Simulation summary

Task: estimate the PBEsol result for double perovskite Ba2LuSbO6.
Answer: mean electronic dielectric constant ε_∞ 4.433, static refractive index n(0) averaged over directions 2.105 and extraordinary minus ordinary refractive index 0.000

Task: estimate the PBEsol result for Ag2AcScSe4 in P2/m, no. 10 (remark: doubtful).
Answer: mean electronic dielectric constant ε_∞ 10.94 and static refractive index n(0) averaged over directions 3.308

Task: estimate the r2SCAN result for thallium bismuth sulfide (TlBiS2) in R-3m, no. 166 (pressurized to 2 GPa) (remark: doubtful).
Answer: mean electronic dielectric constant ε_∞ 13.55, orientation-averaged phonon thermal conductivity at 300 K 1.633 W/mK, lattice thermal conductivity perpendicular to the c axis at 300 K 1.747 W/mK, phonon thermal conductivity along the c-axis at 300 K 1.404 W/mK, mean phonon thermal conductivity κ_ph at 300 K, excluding phonon-isotope scattering 1.634 W/mK and static refractive index n(0) averaged over directions 3.681
Experimentally, TlBiS2 (R-3m) at ambient pressure has a thermal conductivity of 0.875 W/(m K) (300 K).

Q: What does PBEsol give for Li4S3OH4 in Pm, no. 6?
A: The mean electronic dielectric constant ε_∞ is 3.272 and the static refractive index n(0) averaged over directions is 1.809.

Q: What does N12 give for CsRbLa2O4 in P-6m2, no. 187?
A: The mean electronic dielectric constant ε_∞ is 3.831, the static refractive index n(0) averaged over directions is 1.957 and the extraordinary minus ordinary refractive index is -0.126.

Task: estimate the PBEsol result for HfTi2O6 in C2.
Answer: mean electronic dielectric constant ε_∞ 5.379 and static refractive index n(0) averaged over directions 2.319

Task: estimate the PBEsol result for Mg2Zn3Se3Te2 in Cm, no. 8.
Answer: mean electronic dielectric constant ε_∞ 6.832 and static refractive index n(0) averaged over directions 2.614

Task: estimate the PBEsol result for LiIrSe2 in R-3m, no. 166 ((11-20)-plane biaxial strain: +3%) (remark: doubtful).
Answer: mean electronic dielectric constant ε_∞ 13.96 and static refractive index n(0) averaged over directions 3.736

Task: estimate the r2SCAN+D3(BJ)-ATM result for BeMg3S3Se in R3m, no. 160.
Answer: mean electronic dielectric constant ε_∞ 4.172, static refractive index n(0) averaged over directions 2.043 and extraordinary minus ordinary refractive index -0.020

Q: What does r2SCAN give for MgZn7S4O4 in Cm, no. 8?
A: The mean electronic dielectric constant ε_∞ is 4.882 and the static refractive index n(0) averaged over directions is 2.209.

Task: estimate the PBEsol result for AgInS2 in C2/m (remark: doubtful: it relaxed to a cell whose proportions differ from the given one's by over 8%).
Answer: mean electronic dielectric constant ε_∞ 7.206 and static refractive index n(0) averaged over directions 2.684
Experimentally, AgInS2 (chalcopyrite, I-42d) has a refractive index of 2.5.

Q: What does r2SCAN give for FrTlIBr in P2/m, no. 10?
A: The mean electronic dielectric constant ε_∞ is 3.424 and the static refractive index n(0) averaged over directions is 1.850.

Q: What does LDA give for Ba2HfZrN4 in I-4, no. 82?
A: The mean electronic dielectric constant ε_∞ is 6.688, the static refractive index n(0) averaged over directions is 2.586 and the extraordinary minus ordinary refractive index is -0.125.

Q: What does r2SCAN give for Cs2Sr2AsSb in P4mm, no. 99?
A: The mean electronic dielectric constant ε_∞ is 5.474 and the static refractive index n(0) averaged over directions is 2.340.

Task: estimate the PBEsol result for Ag3AlGa2O6 in C2/m, no. 12 (remark: doubtful).
Answer: mean electronic dielectric constant ε_∞ 6.351 and static refractive index n(0) averaged over directions 2.520

Q: What does N12 give for Y2C3N6 in C2/m, no. 12 ((001)-plane biaxial strain: -1.2%)?
A: The mean electronic dielectric constant ε_∞ is 4.450 and the static refractive index n(0) averaged over directions is 2.110.